DFT results

Calculations on gallium replacing zinc (site 3 of 3) in ordered Cd0.25Zn0.75Se0.5Te0.5 (Pm, no. 6) (1 in 12) with PBEsol yield an a of 7.334 Å, a length of lattice vector b of 4.250 Å, a unit cell dimension c of 7.328 Å, a ⟨d⟩ from the doped site to its 4 NNs of 2.661 Å and a volume change per atom of 1.144 %. Calculations on NaNbN2 (R-3m, no. 166) with PBEsol yield an a of 3.108 Å, a unit cell dimension c of 16.88 Å, a mass per unit volume of 5.077 g/cc, a mean nearest-neighbour (NN) spacing of 2.197 Å and a mean nearest-neighbour (NN) distance of sodium for a coordination number of 6 of 2.488 Å. As measured, it has a = 3.144, c = 16.942 Å (single crystal, single-crystal diffraction). With PBEsol, we obtain for chlorine replacing sulfur in cadmium thiogallate (CdGa2S4) (1 in 20) an a of 5.548 Å, a unit cell dimension c of 10.29 Å, a ⟨d⟩ from the doped site to its 3 NNs of 2.555 Å and a volume change per atom of 1.990 %. Calculations on ordered BaZr0.5Hf0.5O3 (P4/mmm, no. 123) with PBEsol yield an a of 4.172 Å and a unit cell dimension c of 8.347 Å. Calculations on gold replacing platinum in IrPt (R-3m, no. 166) (1 in 16) with r2SCAN yield an a of 2.767 Å, a unit cell dimension c of 13.44 Å, a ⟨d⟩ from the doped site to its 12 NNs of 2.783 Å and a volume change per atom of 0.399 %. Calculations on zirconium replacing calcium in Ca2Pd3Ge (R-3m, no. 166) (12.5% Zr) with r2SCAN yield an a of 5.582 Å, a unit cell dimension c of 12.35 Å, a ⟨d⟩ from the doped site to its 16 NNs of 3.163 Å and a volume change per atom of -1.268 %. Calculations on manganese replacing nickel in MgNi2O4 (I41/a, no. 88) (12.5% Mn) with PBEsol yield an a of 5.806 Å, a unit cell dimension c of 8.215 Å, a ⟨d⟩ from the doped site to its 6 NNs of 1.901 Å and a volume change per atom of 0.550 %. With r2SCAN, we obtain for ordered Cd0.25Mg0.5Zn0.25O (Pm, no. 6) an a of 5.317 Å, a length of lattice vector b of 3.322 Å and a unit cell dimension c of 5.830 Å. With PBE, we obtain for WC-type NbN (P-6m2) an a of 2.960 Å, a unit cell dimension c of 2.881 Å, a mass per unit volume of 8.123 g/cc, a mean nearest-neighbour (NN) spacing of 2.235 Å and a shortest interatomic distance of 2.235 Å. In the lab, it shows a = 2.95 Å (WC type, Nb-rich limit of homogeneity range). In the lab, NbN (hexagonal) shows a density of 8.43 g/cm³. Calculations on gallium replacing tin in CaB2SnO6 (R-3, no. 148) (1 in 4) with PBE yield an a of 4.894 Å, a unit cell dimension c of 16.33 Å, a ⟨d⟩ from the doped site to its 6 NNs of 2.031 Å and a volume change per atom of -1.113 %. Calculations on Ge substituting for Ga in wurtzite GaSb (P63mc) (12.5% Ge) with r2SCAN yield an a of 4.356 Å, a unit cell dimension c of 7.119 Å, a ⟨d⟩ from the doped site to its 4 NNs of 2.722 Å and a volume change per atom of 1.242 %. Calculations on iron replacing cadmium in cadmium chromium sulfide (I41/amd, no. 141) (1 in 4) with r2SCAN yield an a of 7.221 Å, a unit cell dimension c of 10.23 Å, a ⟨d⟩ from the doped site to its 4 NNs of 2.349 Å and a volume change per atom of -1.925 %.